Calculated properties

We ran PBEsol+DMFT on Ga incorporated on the As sublattice (site 1 of 3) in La₂RhCo₃As₄ in C222 (1 out of 12) and found that its largest lasting moment of a d shell in the paramagnet is 0.722 μB and its largest instantaneous moment of a d shell is 1.550 μB.
We ran r²SCAN on the (11-20) surface of BaGaSnH in P3m1 (d_slab = 6.8 Å) and found that its ionization energy is 3.79 eV.
We ran r²SCAN on V₅Mn₆Ge in Cmmm (remark: doubtful) and found that its lattice constant a is 4.238 Å, its lattice constant b is 12.72 Å, its lattice constant c is 6.006 Å, its density is 6.737 g/cm³, its mean distance to the nearest neighbour is 2.581 Å and its shortest distance between two atoms is 2.573 Å.
When the (100) surface of ZrNb₂N in P4/nmm (d_slab = 8.2 Å) is calculated with GGA-PBEsol, the density of states within about 0.2 eV of the Fermi level is 0.863 states/eV per atom.
We ran HSE on O incorporated on the N sublattice (site 4 of 4) in ordered Ga₀.₂₅Al₀.₇₅N in Cc (1 out of 16) and found that its computed widest gap near the Fermi level is 3.655 eV and its computed gap between filled and empty levels is 0.000 eV. Experimentally, Ga0.25Al0.75N (alloy, P63mc) has a band gap of 5.2 eV (film, doped, 295 K, photoluminescence).
We ran HSE on Pd₃AgCu₂ in P4/mmm and found that its density of states within about 0.4 eV of the Fermi level is 0.373 states/eV per atom.
We ran optPBE-vdW on Bi incorporated on the Ti sublattice (site 3 of 3) in Hf₂ZrTi₃N₆ in Cm (dopant: Bi, 11.1%) and found that its density of states within about 0.4 eV of the Fermi level is 0.367 states/eV per atom.
We ran GGA-PBEsol on TaRhCu₂ in I-4m2 and found that its density of states within about 0.4 eV of the Fermi level is 0.566 states/eV per atom.
When AlAsO₄ in P2₁ is calculated with AM05 (remark: doubtful: it includes the strain energy of another functional's geometry), the energy of formation is -1.69 eV/atom. Measurements on AlAsO4 (P3121) find a formation enthalpy of -1431.1 kJ/mol (298.15 K).
When the (10-10) surface of NiPo in P63/mmc (7.2 Å film) is calculated with r²SCAN, the mean distance to the nearest neighbour is 2.638 Å, the distance between the film's outermost nuclei is 5.842 Å and the shortest distance between two atoms is 2.562 Å.
We ran r2SCAN+D3(BJ) on Cl incorporated on the O sublattice in SrRu₂O₆ in P-31m (1 out of 18) (remark: doubtful) and found that its computed gap between filled and empty levels is 0.111 eV.
We ran r²SCAN on neutral O at an interstitial site in ordered Si₀.₅Sn₀.₅ in Pmm2 (supercell size: 24 atoms) and found that its largest shift of a host atom is 0.439 Å.
We ran HSEsol on the (010) surface of BeHg₅Te₆ in Cm (d_slab = 6.7 Å) and found that its computed smallest direct gap is 1.669 eV.
We ran MS1 on a neutral La vacancy in BaCaLa in P4/nmm (24-atom supercell, elemental reference states) (remark: doubtful: it includes the strain energy of another functional's geometry) and found that its defect formation energy is 1.22 eV.
When Ru incorporated on the Ti sublattice in LiNbO3-type MgTiO₃ (1 out of 8) is calculated with GGA-PBEsol, the net spin moment of the cell is 2 μB.
We ran r2SCAN+rVV10 on a free-standing 2D crystal of Hf₄PtS₁₀ in C2/m (2L) and found that its electron affinity is 5.12 eV.